First-principles data

SnSi11 (P-4m2) | DFT-HSE06 | calculated smallest direct gap 0.890 eV
MoWS2Se2 (P-6m2) | GFN1-xTB (tight binding) (remark: doubtful: it relaxed to a cell whose proportions differ from the given one's by over 8%) | elastic constant C13 10.70 GPa | elastic constant C33 90.35 GPa | elastic constant C44 11.98 GPa
Al2GaInP4 (P3m1), -1.5% biaxial strain in the (0001) plane | GFN1-xTB (tight binding) | volume 22 Å³/atom
SnGe9 (Imm2) | PBE+D3 | formation energy 0.0 eV/atom
Al2Nb (Fm-3m) | PET-OMat-S (machine-learned potential) | lowest optical phonon at the zone centre (negative if imaginary) 240.1 cm⁻¹
B2 NiAl (Pm-3m) | DFT-PBE | density of states within about 0.2 eV of the Fermi level 0.428 states/eV per atom | mean Fermi velocity 7.206 10⁵ m/s | shear modulus (Hill average) 69.31 GPa | Young's modulus (Hill average) 181.3 GPa | elastic constant C11 198.7 GPa | elastic constant C12 136.6 GPa [experimental value: shear modulus = 71.5 GPa (polycrystal, 295 K), Young's modulus = 188 GPa (polycrystal, 298 K), C11 = 204.6 GPa (single crystal), C12 = 135.4 GPa (single crystal)]
PbSi5C5Sn (P3m1) | DFT (LDA) | density of states within about 0.4 eV of the Fermi level 0.135 states/eV per atom
Ga3InCu4O8 (P-3m1), +1% biaxial strain in the (10-10) plane | DFT-PBEsol | lattice constant c 23.24 Å | density 6.248 g/cm³ | mean distance to the nearest neighbour 1.901 Å | shortest distance from O to its first shell of neighbours 1.850 Å | longest distance from O to its first shell of neighbours 2.034 Å | strain normal to the (10-10) plane -0.906 %